According to PBE, monoclinic Sc3GaN4 in C2/m, monoclinic (cell parameters taken from Sc3InN4) has a hole mass (harmonic mean over directions) of 0.451 m_e.
According to PBE, Er2MnSi2 in C2/m has a lattice constant a of 10.57 Å, a lattice constant b of 4.143 Å, a lattice constant c of 9.923 Å and a β of the conventional cell of 118.3 °.
According to PBE, rhombohedral Ge3Si3N8 in R-3m, rhombohedral has a hole mass (harmonic mean over directions) of 0.654 m_e.
According to RPBE, a free-standing 2D crystal of Bi2Se2Te has an electron affinity of 4.81 eV.
In the lab, unstrained HfO2 (phase not stated) shows a smallest direct gap of 5.9 eV. According to GW (G₀W₀@PBE), HfO2 in Pca21 (+2.4% biaxial strain in the (010) plane) has a theoretical smallest direct gap of 6.146 eV.
According to PET-OMat-S (machine-learned potential), hexagonal AgAl in P-6m2, hexagonal ((0001) biaxial strain, ε = +0.8%) has an energy relative to the unstrained cell of 0.797 meV/atom and a mean in-plane stress, positive in tension of 0.973 GPa.
As measured, SiC (R3m) has a volume of 10.34 Å³/atom (diffraction). According to LDA, 4H-SiC (relaxed from P63mc polymorph 1) has a volume of 10.2 Å³ per atom.
At the PBEsol level, AgLiSb2F12 in R-3m (at 7.5 GPa) shows a volume of 14.9 Å³ per atom.
At the MACE-MPA-0 (machine-learned potential) level, tetragonal Hf4SnGeSi2O16 in P-4m2, tetragonal (uniaxial strain ε = +1.6% along [001]) shows an energy relative to the unstrained cell of 2.861 meV/atom and a uniaxial stress, positive in tension of 4.661 GPa.
At the rev-vdW-DF2 level, trigonal SnWS2Se2 in P3m1, trigonal shows a formation energy of -0.34 eV per atom.
At the LDA level, KRbAu2 in Fm-3m (-2.4% biaxial strain in the (001) plane) (remark: without LO-TO splitting) shows a highest zone-center phonon of 124 cm⁻¹.
At the GFN1-xTB (tight binding) level, monoclinic HfSi2N4 in P2_1/m, monoclinic (remark: doubtful) shows an electron effective mass of 5.14 electron masses.
When ZrH2 (I4/mmm) is measured, the volume is 9.09 Å³/atom (diffraction). According to r²SCAN, ε-ZrH2 in I4/mmm, tetragonal has a volume of 9.2 Å³ per atom.
At the PBEsol level, Ba2ZrTiO6 in Amm2 shows a volume of 13.8 Å³ per atom.
According to HSE06@PBE, tetragonal HfZr3O8 in P-42m, tetragonal has a theoretical band gap of 6.18 eV.
At the PBEsol level, rhombohedral YAlO3 in R3c, rhombohedral (cell parameters taken from ScAlO3) shows a theoretical band gap of 5.00 eV.
In experiments on CrSb (P63/mmc), the volume is 19.88 Å³/atom (diffraction). According to PBEsol, orthorhombic CrSb in Cmcm, orthorhombic has a volume of 19.3 Å³ per atom.
At the r²SCAN level, VMnB in Fmmm shows a magnetic moment of 0.37 μB per atom.
According to PBE+D3, orthorhombic Ag3Sn ((001) biaxial strain, ε = +1.5%) has a density of states within about 0.2 eV of the Fermi level of 0.272 states/eV per atom.
According to GFN1-xTB (tight binding), cubic SnSi7 in P-43m, cubic (biaxially strained by +1% in the (001) plane, cell otherwise fixed) has a lowest optical phonon at the zone centre (negative if imaginary) of 78.37 cm⁻¹.
According to PBE+U, Li3FeCo2O6 in C2/m has a largest spin moment on one atom of 4.270 μB.
At the GFN1-xTB (tight binding) level, Ga2AlAs3 in Imm2 (+3% uniaxial strain along [010]) shows an energy relative to the unstrained cell of 4.591 meV/atom and a uniaxial stress, positive in tension of 2.057 GPa.
According to PBEsol, cubic K2SnCl6 in Fm-3m (+1% uniaxial strain along [111]) has an energy relative to the unstrained cell of 0.097 meV/atom and a uniaxial stress, positive in tension of 0.224 GPa.
At the PET-MAD-S 1.6 (machine-learned potential) level, orthorhombic Na3Ag2F5 in Immm, orthorhombic (uniaxial strain ε = -1% along [001]) shows a volume of 13.5 Å³ per atom.